Q: What does HSE06 give for Mg3ZnTe4 (I-42m)?
A: The calculated minimum direct band gap is 2.915 eV.

Q: What does r2SCAN give for Au1 Cu2 In2 (P3m1)?
A: The 300 K lattice-scattering resistivity in the basal plane is 7.089 μΩ·cm, the c-axis ρe-ph at 300 K is 11.69 μΩ·cm, the λ is 0.329 and the electron mean free path (EMFP) at 300 K is 15.26 nm.

Task: estimate the HSE06 result for N1 Zn1 Zr3 (Pmmm).
Answer: calculated band gap Eg 0.00 eV

Q: What does optB88-vdW give for Ga2 Se1 Te1 (R3m) (-1.5% biaxial strain in the (0001) plane)?
A: The volume is 28.2 Å^3/atom.

Task: estimate the PBEsol result for Cd1 Hg2 S5 Se1 Zn3 (Cm).
Answer: hole eff. mass (directional harmonic avg.) 0.180 m₀, Voigt–Reuss–Hill shear modulus 22.13 GPa, VRH-averaged elastic modulus E 59.71 GPa, νH 0.349 and longitudinal sound velocity vl (polycrystalline) 4.041 km s⁻¹

Q: What does optB86b-vdW give for double perovskite La₂FeCoO₆ (R3̄)?
A: The magnetic moment per atom is 0.50 μ_B/atom.

Task: estimate the PBEsol result for Au2 K1 P1 Se4 (I222) (at 1.5 GPa).
Answer: volume 25.1 Å^3/atom

Q: What does LDA give for AlB2-type ScB2 (P6/mmm) (+3% uniaxial strain along [0001]) (remark: without LO-TO splitting)?
A: The highest phonon wavenumber at q = 0 (without LO–TO splitting) is 794 cm^-1.

Task: estimate the PET-OMAD-S+D3(BJ) (machine-learned potential) result for Cl3 Si1 (R3̄) (at 8 GPa) (remark: without LO-TO splitting).
Answer: highest phonon wavenumber at q = 0 (without LO–TO splitting) 662 cm^-1

Task: estimate the vdW-DF3-opt1 result for Cu1 Ni1 P1 (P4/nmm).
Answer: calculated band gap Eg 0.00 eV

Task: estimate the r2SCAN result for Ba2 Cu1 Ir1 (R3m) (at 2 GPa).
Answer: unit-cell parameter a 4.330 Å, cell parameter along the c axis 24.01 Å, density ρ 6.778 g/cm³, mean distance to the closest neighbouring atom 2.854 Å, min. Ba–1NN distance 3.207 Å and distance from Ba to its farthest first-shell neighbor 3.211 Å

Task: estimate the r2SCAN result for Y3AgO6 (P2/m).
Answer: density ρ 5.846 g/cm³, mean distance to the closest neighbouring atom 2.103 Å, unit-cell parameter a 3.655 Å, cell parameter along the b axis 5.518 Å, cell parameter along the c axis 6.811 Å and β angle of the conventional unit cell 103.4 deg

Task: estimate the r2SCAN result for Fe1 Hf4 (I4/m) (at 6 GPa).
Answer: volume 18.7 Å^3/atom

Task: estimate the HSE06 result for C3 N6 Y2 (C2/m).
Answer: calculated band gap Eg 3.57 eV

Task: estimate the PBEsol result for Ag4 F5 Li1 (I4/m).
Answer: volume 12.4 Å^3/atom

Q: What does HSE06 give for 2H-MoTe₂ (P6₃/mmc) (+3% shear strain between [1-100] and [0001])?
A: The calculated band gap Eg is 1.16 eV.
In experiments on unstrained MoTe2 (2H, P63/mmc), the band gap is 1.0 eV (bulk, indirect).

Q: What does PBEsol give for Pb5 S4 Te1 (R3̄m) (-2% biaxial strain in the (11-20) plane)?
A: The volume is 26.4 Å^3/atom.

Q: What does LDA give for HfRu2TiO8 (Cmm2) (on the lattice of HfZr2TiO8)?
A: The DOS near EF (about ±0.4 eV) is 0.536 states/eV per atom.

Q: What does r2SCAN give for Ba1 Mg2 O3 (Immm) (at 4 GPa)?
A: The volume is 12.8 Å^3/atom.

Task: estimate the r2SCAN result for Sr3Zn3BiAs2H3 (R3) (at 2.5 GPa).
Answer: calculated minimum direct band gap 1.564 eV

Q: What does PBEsol+D3(BJ)-ATM give for Cd1 Mg3 S3 Se1 (Pmm2)?
A: The lowest optical phonon frequency at Γ (imaginary shown as negative) is 52.63 cm^-1, the average ε∞ is 4.752 and the zero-frequency electronic refractive index (directional average) is 2.180.

Q: What does rVV10 give for Zr2GeS5Te (Cm)?
A: The B0 is 29 GPa.

Q: What does PBEsol+DMFT give for B2 Fe1 O6 Tl1 (R3̄) (on the lattice of InFeB2O6)?
A: The max. long-lived d moment (PM state) is 4.699 Bohr magnetons and the largest instantaneous d-shell magnetic moment is 4.727 Bohr magnetons.

Task: estimate the PET-OMat-S (machine-learned potential) result for Cl4 Cu1 Li3 (I4̄2m).
Answer: B0 29 GPa

Q: What does BLYP give for Ba3 O8 V2 (R3̄m)?
A: The calculated minimum direct band gap is 3.705 eV.
As measured, it has an optical gap of 3.57 eV (powder, diffuse reflectance edge).

Task: estimate the PBEsol result for Ag3TaS2Te2 (C2).
Answer: hole eff. mass (directional harmonic avg.) 0.650 m₀, Voigt–Reuss–Hill shear modulus 7.98 GPa, VRH-averaged elastic modulus E 22.44 GPa, νH 0.406 and longitudinal sound velocity vl (polycrystalline) 2.776 km s⁻¹

Q: What does PBEsol give for Sc2ZnGeO6 (R3) (+3.6% shear strain between [11-20] and [1-100])?
A: The εs is 19.3.

Q: What does HSE06 give for Cu2 Mo1 Ni1 (P4/mmm) (on the lattice of MoRu2Ni)?
A: The calculated band gap Eg is 0.00 eV.

Task: estimate the r2SCAN result for TiVRuC (P-3m1).
Answer: DOS near EF (about ±0.2 eV) 0.659 states/eV per atom

Q: What does SevenNet-0 (machine-learned potential) give for Al1 Ni2 W1 (P6₃/mmc)?
A: The C44 is 45.52 GPa, the νH is 0.396, the longitudinal sound velocity vl (polycrystalline) is 4.928 km s⁻¹, the transverse sound velocity vt of the polycrystalline aggregate is 2.045 km s⁻¹ and the θD from the mean sound velocity is 291.5 K.

Task: estimate the PET-MAD-S 1.6 (machine-learned potential) result for Mo3 N5 W2 (P6̄m2).
Answer: formation enthalpy -0.35 eV/atom

Task: estimate the SOGGA result for Be4ZrTi (Immm) (+1% biaxial strain in the (001) plane).
Answer: volume 12.4 Å^3/atom